[MEAM (force field)] Al3 Fe5 (space group Cmmm, No. 65), -0.75% [001] uniaxial strain: volume = 12.2 Å³/atom
[GGA-PBEsol] B3 Re1 U1 (space group P63/mmc, No. 194): volume = 11.1 Å³/atom [expt.: volume = 11.40 Å³/atom (diffraction)]
[vdW-DF2] PbO (space group Fm-3m): volume = 19.9 Å³/atom [expt.: PbO (P4/nmm): volume = 19.64 Å³/atom (2 K, diffraction)]
[r2SCAN meta-GGA] In6 N1 P2 Ti6 (space group C2/m, No. 12): volume = 19.0 Å³/atom
[rSCAN] Al2 O7 Si2 (space group Fd-3m, No. 227): volume = 8.2 Å³/atom
[PET-OMAD-S (machine-learned potential)] Pb3 Se5 Sn3 Te1 (space group P4mm, No. 99): volume = 28.4 Å³/atom
[SevenNet-l3i5 (machine-learned potential)] Li2GeO3 (lithium metagermanate) (space group Cc, No. 9): volume = 11.1 Å³/atom [expt.: Li2GeO3 (Cmc21): volume = 10.66 Å³/atom (diffraction)]
[GGA-PBEsol] Ca1 Fe1 N2 Sr1 (space group C2/m, No. 12): volume = 17.0 Å³/atom
[r2SCAN meta-GGA] CaIrO3-type Ga2O3 (space group Cmcm): volume = 9.3 Å³/atom [expt.: Ga2O3 (C2/m): volume = 10.44 Å³/atom (273 K, diffraction)]
[SCAN+rVV10] CsCl-type NiMn: volume = 12.2 Å³/atom [expt.: volume = 13.23 Å³/atom (diffraction)]
[OFR2] Al1 Mn2 Pt1 (space group P4/mmm, No. 123) (remark: not the ground state): volume = 13.9 Å³/atom
[PET-OMat-S (machine-learned potential)] WO3 (tungstia) (space group Pbcn, No. 60), +3.6% [001] uniaxial strain: volume = 14.7 Å³/atom [expt.: unstrained WO3 (P21/c): volume = 13.24 Å³/atom (diffraction)]